Task: estimate the SevenNet-l3i5 (machine-learned potential) result for a neutral bismuth self-interstitial in Ag3In2BiO6 (space group C2/m, no. 12) (36-atom cell, from the pure elements).
Answer: E_form 1.80 eV

Task: estimate the WC result for the (10-10) surface plane of moncheite (platinum ditelluride) (14.0 Å film).
Answer: work function φ 4.91 eV
In the lab, PtTe2 (1T, P-3m1) shows a work function of 4.65 eV (single crystal, (001) face, ultraviolet photoelectron spectroscopy).

Q: What does DFT (r2SCAN) give for zinc substituting for indium (site 4 of 4) in In4AlP3As2 (space group R3m, no. 160) (6.25% Zn) (remark: doubtful)?
A: The cell spin magnetic moment is 0.000 μ_B and the largest local spin magnetic moment μ_spin is 0.000 μ_B.

Task: estimate the DFT (PBE) result for lanthanum substituting for yttrium (site 3 of 3) in Y3ScO6 (space group R3, no. 146) (1 in 9).
Answer: calculated width of the largest electronic gap close to E_F 4.429 eV and calculated energy gap between occupied and unoccupied states 4.429 eV

Task: estimate the DFT (PBEsol) result for Ta2CAl (space group R-3m, no. 166).
Answer: unit-cell parameter a 3.079 Å, c 21.10 Å, theoretical density 11.53 g cm⁻³, mean NN distance 2.344 Å and min. internuclear distance 2.158 Å
Measurements on Ta2CAl (P63/mmc) find a density of 11.82 g/cm³ (theoretical density from lattice parameters).

Task: estimate the PBE+D3(BJ) result for a 2D sheet of β-gallium selenide (space group P63/mmc, no. 194) (1 layer).
Answer: E_vac − E_CBM 3.80 eV
In experiments on GaSe (phase not stated), the electron affinity is 3.35 eV.

Task: estimate the hybrid DFT (HSE06) result for a 2D sheet of MoSTe (remark: doubtful).
Answer: ionization potential (IP) 4.84 eV

Q: What does DFT (PBE) give for bismuth telluride (Bi2Te3) (space group R-3m, no. 166)?
A: The calculated energy band gap is 0.24 eV.
In experiments on it, the band gap is 0.13 eV (trigonal).